DFT results

formula; symmetry; system; method; result; experiment
hexagonal SnFe3Ta2; #194; Ga_Sn, 1 out of 6; DFT-r2SCAN; "cell parameter a 4.944 Å; c 8.290 Å; mean dopant-site bond length (CN = 6) 2.494 Å; ΔV/V (per-atom volumes) -1.551 %"; -
TaW2MoS8; Cm; -; r2SCAN+D3(BJ); "cell parameter a 25.14 Å; length of lattice vector b 3.211 Å; c 5.566 Å"; -
Hf2Mo3Cr; R-3m; -; DFT-r2SCAN; "cell parameter a 5.294 Å; c 12.68 Å"; -
monoclinic V2CaO5; #11; Ir_Ca, 1 out of 4; DFT-r2SCAN; "cell parameter a 5.010 Å; length of lattice vector b 3.549 Å; c 11.12 Å; mean dopant-site bond length (CN = 8) 2.437 Å; ΔV/V (per-atom volumes) -0.721 %"; -
triclinic In2F3; #2; O_F (site 3 of 3), 1 out of 18; DFT-PBEsol; "cell parameter a 4.364 Å; length of lattice vector b 6.046 Å; c 8.348 Å; mean dopant-site bond length (CN = 5) 2.340 Å; ΔV/V (per-atom volumes) 4.021 %"; -
TiTaCo2Al4; Pmm2; Mo substituting for Ta, 1 in 4; DFT-r2SCAN; "cell parameter a 2.885 Å; length of lattice vector b 4.300 Å; c 8.952 Å; mean dopant-site bond length (CN = 12) 2.778 Å; ΔV/V (per-atom volumes) -0.808 %"; -
LaPo; Fm-3m; -; DFT-r2SCAN; "cell parameter a 6.647 Å; density ρ 7.868 g cm⁻³; ⟨dNN⟩ 3.324 Å; average distance between Po and its 6 nearest neighbours 3.324 Å"; -
monoclinic Al6P3As2Sb; #8; Si_Al (site 4 of 6), 1 out of 36; DFT-r2SCAN; "cell parameter a 13.24 Å; length of lattice vector b 4.000 Å; c 11.30 Å; mean dopant-site bond length (CN = 4) 2.366 Å; ΔV/V (per-atom volumes) -0.344 %"; -
orthorhombic Ga7As5Sb2; #44; -; DFT-r2SCAN; "cell parameter a 4.109 Å; length of lattice vector b 28.75 Å; c 5.782 Å"; -
ScInGaN3; C2/m; -; DFT-r2SCAN; "cell parameter a 16.39 Å; length of lattice vector b 3.182 Å; c 5.420 Å"; -
trigonal AlNbTiC; #164; Hf_Ti, Hf doping level: 12.5%; DFT-r2SCAN; "cell parameter a 3.092 Å; c 13.90 Å; mean dopant-site bond length (CN = 3) 2.208 Å; ΔV/V (per-atom volumes) 1.167 %"; -
Zn2Al3; P-3m1; -; DFT-r2SCAN; "cell parameter a 2.800 Å; c 11.38 Å"; -
orthorhombic TlK2PO4; #44; -; DFT-HSE06; "cell parameter a 5.716 Å; length of lattice vector b 8.188 Å; c 6.068 Å; density ρ 4.415 g cm⁻³; ⟨dNN⟩ 1.930 Å; shortest interatomic distance 1.538 Å"; -
cubic ZrHf3CN3; #221; -; DFT-r2SCAN; cell parameter a 4.561 Å; -
monoclinic ordered PtS0.25SeTe0.75; #6; -; r2SCAN+rVV10; "cell parameter a 6.632 Å; length of lattice vector b 3.843 Å; c 10.40 Å"; -
monoclinic PdPt6CaSr2B2; #12; Cu_Pt, 1 out of 18; DFT-r2SCAN; "cell parameter a 9.605 Å; length of lattice vector b 5.527 Å; c 8.364 Å; mean dopant-site bond length (CN = 2) 2.208 Å; ΔV/V (per-atom volumes) -0.378 %"; -
Ba5ZnIn2; Pbam; -; DFT-r2SCAN; "cell parameter a 7.679 Å; length of lattice vector b 14.39 Å; c 6.036 Å; density ρ 4.888 g cm⁻³; ⟨dNN⟩ 3.496 Å; shortest interatomic distance 3.272 Å"; -
Cu2SiSe3; Imm2; -; DFT-r2SCAN; "cell parameter a 3.885 Å; length of lattice vector b 11.55 Å; c 5.538 Å"; -
hexagonal ordered TaAs0.4P0.6; #187; -; DFT-r2SCAN; "cell parameter a 3.351 Å; c 16.86 Å"; -
hexagonal BaSi2; #191; -; DFT-r2SCAN; "cell parameter a 4.133 Å; c 5.107 Å"; a = 4.39, c = 4.83 Å (diffraction)
tetragonal CuPt3Ca2As4; #115; -; DFT-r2SCAN; "cell parameter a 4.296 Å; c 10.25 Å"; -
Ge7Si3C6; Cm; -; DFT-r2SCAN; "cell parameter a 15.07 Å; length of lattice vector b 3.378 Å; c 11.12 Å; lattice parameter β (conventional cell) 128.2 °"; -
CdHgS2; P3m1; Bi substituting for S (next to 4 Cd), 1 in 16; DFT-r2SCAN; "cell parameter a 4.191 Å; c 13.86 Å; mean dopant-site bond length (CN = 4) 2.821 Å; ΔV/V (per-atom volumes) 2.487 %"; -
hexagonal Y2CSe; #194; -; DFT-r2SCAN; "cell parameter a 3.765 Å; c 13.24 Å"; -